Simulation summary

With CHGNet 0.3.0 (machine-learned potential), we obtain for BiVLu2O8 in #82 an atomic volume of 12 Å^3/atom.
In experiments on VAg2PO6 (C2/m), the volume is 12.33 Å³/atom (diffraction). With PET-MAD-S 1.6 (machine-learned potential), we obtain for VAg2PO6 in #12 an atomic volume of 12 Å^3/atom.
With r2SCAN, we obtain for In2BaTe4 in #125 an atomic volume of 39 Å^3/atom.
With PBEsol, we obtain for CuPt3 in #166 an atomic volume of 14 Å^3/atom.
With SevenNet-l3i5 (machine-learned potential), we obtain for SrLi2Na2P2 in #166 an atomic volume of 21 Å^3/atom.
Calculations on Mo2Ru3Co in Cm with SevenNet-0 (machine-learned potential) yield an atomic volume of 14 Å^3/atom.
Calculations on K2CsBr3 in #164 with r2SCAN yield an atomic volume of 40 Å^3/atom.
With rev-vdW-DF2, we obtain for IrZrGe in #62 an atomic volume of 17 Å^3/atom.
With SCAN+rVV10, we obtain for ZrKRbCl6 in #82 an atomic volume of 28 Å^3/atom.
Experiment gives LaS2 (Pnma) a volume of 22.93 Å³/atom (diffraction). With N12, we obtain for LaS2 in Immm an atomic volume of 26 Å^3/atom.
Calculations on Y3LuN2Bi2 in #74 with r2SCAN yield an atomic volume of 23 Å^3/atom.
Calculations on Ni2CoTa in #119 with SevenNet-l3i5 (machine-learned potential) yield an atomic volume of 12 Å^3/atom.
With PET-MAD-S 1.6 (machine-learned potential), we obtain for SnZnSc in #62 an atomic volume of 20 Å^3/atom.
With HSE06+D3, we obtain for ZrHf2S4Te2 in #12 an atomic volume of 26 Å^3/atom.
With PBEsol, we obtain for Zn2La3 in #139 an atomic volume of 27 Å^3/atom.
With HSE06, we obtain for Ir6Sc2B in #225 an atomic volume of 14 Å^3/atom.
Calculations on Pt2ThSi2 in #69 with r²SCAN+SOC yield an atomic volume of 18 Å^3/atom.
With r2SCAN, we obtain for GaAl3N3As in Pm an atomic volume of 13 Å^3/atom.
With PBEsol, we obtain for GaCuY2 in #123 an atomic volume of 21 Å^3/atom.
Calculations on Sn4Ni4Cu6AgIn in #12 with PBEsol yield an atomic volume of 14 Å^3/atom.
Calculations on CsRbPdH4 in I-4m2 with AM05 yield an atomic volume of 23 Å^3/atom.
With r2SCAN, we obtain for Al3GaInSb5 in #8 an atomic volume of 30 Å^3/atom.
With r2SCAN, we obtain for InRh2Ba in #166 an atomic volume of 26 Å^3/atom.
Measurements on YCuSi (P63/mmc) find a volume of 18.49 Å³/atom (diffraction). With r2SCAN, we obtain for YCuSi in P-6m2 an atomic volume of 19 Å^3/atom.